When the (0001) surface of corundum-type gallium sesquioxide (9.0 Å film) is calculated with PBEsol, the electron affinity is 4.01 eV. When Ga2O3 (C2/m) is measured, the electron affinity is 4 eV (approximate).
When the V_Sb (q = 0) defect in BaMn2Sb2 [I4/mmm, no. 139] (25-atom cell) is calculated with PBE0, the calculated largest gap near EF is 0.933 eV, the calculated electronic gap between occupied and empty levels is 0.933 eV, the net spin magnetization integrated over the cell is 1 Bohr magnetons and the max. atomic spin moment ms is 4.447 Bohr magnetons. When undoped BaMn2Sb2 (tetragonal ThCr2Si2-type, I4/mmm) is measured, the band gap is 0.41 eV (four-probe electrical resistivity).
We ran HSE06 on a 2D form of ScHO2 [Cmc21, no. 36] (1 layer) and found that its calculated minimum direct band gap is 5.265 eV.
When the (110) surface of VCo2Al [Fm-3m] (8.0 Å film) is calculated with WC, the electronic density of states near the Fermi level (within about 0.2 eV) is 0.827 states/eV per atom, the spin polarisation of the electronic states near the Fermi level is 20.23 % and the max. atomic spin moment ms is 0.380 Bohr magnetons.
When the In_Mo defect in a sheet of moly disulfide (MoS2) (1 in 12) is calculated with PBEsol, the workfunction is 5.61 eV.
We ran PBE+D3(BJ) on the V_Se (q = 0) defect (site 1 of 4) in Nb3MoS4Se4 [Pm, no. 6] (24-atom cell) (remark: doubtful) and found that its electronic density of states near the Fermi level (within about 0.4 eV) is 0.558 states/eV per atom.
We ran HSE06 on a film with its surfaces parallel to the (001) planes of caesium chloride (CsCl) (about 14 Å thick, with Rb for the outermost Cs) and found that its calculated band gap Eg is 5.88 eV.
We ran MACE-MPA-0 (machine-learned potential) on the (11-20) surface of In4GaP3As2 [R3m, no. 160] (4.2 Å film) and found that its surface energy is 0.43 J/m2.
We ran MACE-MPA-0 (machine-learned potential) on the N_i (q = 0) defect in ZnAl6 [R-3m, no. 166] (28-atom cell, Al-rich) and found that its energy of formation is -1.13 eV.
We ran Stillinger-Weber (force field) on Cd3HgSeTe3 [Cm, no. 8] and found that its Voigt–Reuss–Hill shear modulus is 20.16 GPa, its VRH Young's modulus is 52.60 GPa, its highest Γ-point phonon frequency of the simulation cell is 227.7 cm⁻¹, its mixing energy relative to Cd4SeTe3 and Hg4SeTe3 in the Cm structure is 0.164 meV per atom, its Poisson's ratio (Voigt–Reuss–Hill average) is 0.305 and its longitudinal wave velocity of the polycrystalline aggregate is 3.343 km/s.
We ran PBEsol on the (11-20) surface of HgZn2Te3 [P3m1, no. 156] (4.4 Å film) and found that its electron affinity is 3.42 eV.
When MgCd3O4 [Pm, no. 6] is calculated with r2SCAN, the density ρ is 5.811 g/cm³, the mean nearest-neighbour distance is 2.097 Å, the length of lattice vector a is 6.087 Å, the unit cell dimension b is 3.467 Å, the c is 11.68 Å and the lattice parameter β (conventional cell) is 99.33 °.